MACE-MPA-0 (machine-learned potential) predicts that Sn<sub>3</sub>STe<sub>2</sub> (space group I4/mmm, no. 139) (remark: without LO-TO splitting) has a highest optical phonon frequency at Γ of 167 cm⁻¹. WC gives HfGeO<sub>4</sub> (space group I-4m2, no. 119) (remark: without LO-TO splitting) a highest optical phonon frequency at Γ of 739 cm⁻¹. SevenNet-0 (machine-learned potential) predicts that K<sub>4</sub>HF<sub>3</sub> (space group P4/mmm, no. 123) (remark: without LO-TO splitting) has a highest optical phonon frequency at Γ of 695 cm⁻¹. PET-OMat-S (machine-learned potential) gives PtFeNiAl (space group F-43m) (remark: without LO-TO splitting) a highest optical phonon frequency at Γ of 285 cm⁻¹. WC predicts that NaCl-type RbBr (remark: without LO-TO splitting) has a highest optical phonon frequency at Γ of 83 cm⁻¹. Measurements on RbBr (Fm-3m) find a highest zone-centre phonon of 88 cm⁻¹ (film, far-infrared transmission). Tersoff (force field) gives ordered Ge<sub>0.7</sub>Si<sub>0.3</sub> (space group R3m, no. 160) (remark: without LO-TO splitting) a highest optical phonon frequency at Γ of 499 cm⁻¹. PBE predicts that Ag<sub>2</sub>ScAlO<sub>4</sub> (space group P-3m1, no. 164) (remark: without LO-TO splitting) has a highest optical phonon frequency at Γ of 685 cm⁻¹. PBEsol predicts that wurtzite CdO (remark: without LO-TO splitting) has a highest optical phonon frequency at Γ of 436 cm⁻¹. As measured, CdO (rocksalt, Fm-3m) has a highest zone-centre phonon of 262 cm⁻¹ (infrared measurements). GFN1-xTB (tight binding) gives alpha-Ti (space group P6<sub>3</sub>/mmc, no. 194) (+1% uniaxial strain along [1-100]) (remark: without LO-TO splitting) a highest optical phonon frequency at Γ of 306 cm⁻¹. PBE predicts that KCo2In9 (space group P6/mmm) (remark: without LO-TO splitting) has a highest optical phonon frequency at Γ of 239 cm⁻¹. PET-OMat-S (machine-learned potential) predicts that RuCuAl<sub>4</sub> (space group P4/nmm, no. 129) (+2% biaxial strain in the (001) plane, other dimensions held) (remark: without LO-TO splitting) has a highest optical phonon frequency at Γ of 296 cm⁻¹. vdW-DF2 predicts that Li3Au (space group Fm-3m) (remark: without LO-TO splitting) has a highest optical phonon frequency at Γ of 371 cm⁻¹. SevenNet-l3i5 (machine-learned potential) gives SbMnO<sub>3</sub> (space group P6<sub>3</sub>/mmc, no. 194) (remark: without LO-TO splitting) a highest optical phonon frequency at Γ of 525 cm⁻¹. LDA predicts that ordered Si<sub>0.5</sub>Ge<sub>0.5</sub> (space group P6<sub>3</sub>mc, no. 186) (remark: without LO-TO splitting) has a highest optical phonon frequency at Γ of 495 cm⁻¹. When Si0.5Ge0.5 (diamond-type random alloy, Fd-3m) is measured, the highest zone-centre phonon is 490 cm⁻¹ (film, 300 K, Raman scattering). PBEsol predicts that MgCdZn2O4 (space group P3m1) (remark: without LO-TO splitting) has a highest optical phonon frequency at Γ of 595 cm⁻¹. PET-MAD-S 1.6 (machine-learned potential) predicts that Ge<sub>6</sub>Si<sub>5</sub>C (space group P3m1, no. 156) (remark: without LO-TO splitting) has a highest optical phonon frequency at Γ of 652 cm⁻¹. PET-OMat-S (machine-learned potential) gives In2BN3 (space group P63mc) (remark: without LO-TO splitting) a highest optical phonon frequency at Γ of 1180 cm⁻¹. PBE predicts that GaAl2PAs2 (space group P3m1) (+2.25% biaxial strain in the (0001) plane) (remark: without LO-TO splitting) has a highest optical phonon frequency at Γ of 414 cm⁻¹. PBEsol gives RuAl<sub>2</sub> (space group I4/mmm, no. 139) (+1% uniaxial strain along [100]) (remark: without LO-TO splitting) a highest optical phonon frequency at Γ of 450 cm⁻¹. MACE-MPA-0 (machine-learned potential) predicts that Ag<sub>5</sub>CoSn<sub>2</sub> (space group Pmm2, no. 25) (remark: without LO-TO splitting) has a highest optical phonon frequency at Γ of 156 cm⁻¹. PBEsol gives CdHgS2 (space group P-4m2) (+1% uniaxial strain along [110]) (remark: without LO-TO splitting) a highest optical phonon frequency at Γ of 278 cm⁻¹. PBEsol predicts that a free-standing 2D crystal of MoSSe (+3% biaxial strain in its plane) (remark: without LO-TO splitting) has a highest optical phonon frequency at Γ of 429 cm⁻¹. r2SCAN predicts that ordered Ta<sub>0.5</sub>Nb<sub>0.5</sub>C (space group P4/mmm, no. 123) (+1.5% uniaxial strain along [110], other dimensions held) (remark: without LO-TO splitting) has a highest optical phonon frequency at Γ of 598 cm⁻¹. PBE+D3(BJ) predicts that SnPtS<sub>4</sub> (space group C2/m, no. 12) (+1.5% biaxial strain in the (001) plane) (remark: without LO-TO splitting) has a highest optical phonon frequency at Γ of 329 cm⁻¹.